Computed values

Formula & Symmetry & System & Theory & Remark & Result & measured \\
\hline
CuAu-I AlGaAs₂ & - & - & GW (G₀W₀@PBE) & - & theoretical smallest valence-to-conduction band gap at the same k-point 1.653 eV & - \\
cobalt arsenide CoAs & P6₃/mmc & - & PBEsol & - & bulk elastic modulus 185 GPa & CoAs (MnP-type orthorhombic, Pnma): bulk modulus 123 GPa (high-pressure diffraction) \\
Ga2O3 & R3m & - & MS2 & doubtful: it includes the strain energy of another functional's geometry & ΔE relative to C2/m 63.70 meV/atom & - \\
Ge3 N8 Si3 & R3̄m & - & PET-OMAD-S+D3(BJ) (machine-learned potential) & - & G_VRH 208.7 GPa; isotropic Young's modulus in the Voigt–Reuss–Hill (VRH) scheme 497.8 GPa; elastic modulus C11 587.3 GPa; elastic modulus C12 133.9 GPa; elastic modulus C13 88.04 GPa; elastic modulus C33 636.5 GPa & - \\
tungsten molybdenum sulfide WMoS₄ & Pm & (001)-plane biaxial strain: -1% & PBE+D3(BJ) & without LO-TO splitting & highest-frequency Γ mode without LO–TO splitting 456 cm⁻¹ & - \\
Al4 S1 Se2 Te1 & - & 2D sheet, uniaxial strain εyy = +2%, y in-plane and ⊥ shortest lattice vector & PBEsol & - & min. optical phonon freq. at Γ (imag. as negative) 55.93 cm⁻¹ & - \\
spinel HgCr₂S₄ & - & -1% [110] uniaxial strain & PBEsol & - & density of electronic states g(E) within roughly 0.4 eV on either side of the Fermi level 0.247 states/eV per atom; near-EF spin polarization 86.81 %; max. atomic spin moment ms 2.862 μB; ΔE vs. the undeformed cell 0.584 meV/atom; applied uniaxial stress (σ > 0 for tension) -0.891 GPa & unstrained HgCr2S4 (Fd-3m): ordered moment 2.7 μB (for Cr, 1.5 K, neutron powder diffraction) \\
Mg2 O4 Si1 & P3̄m1 & P3̄m1 before relaxation & PBEsol & - & ΔE relative to Pnma 60.55 meV/atom & - \\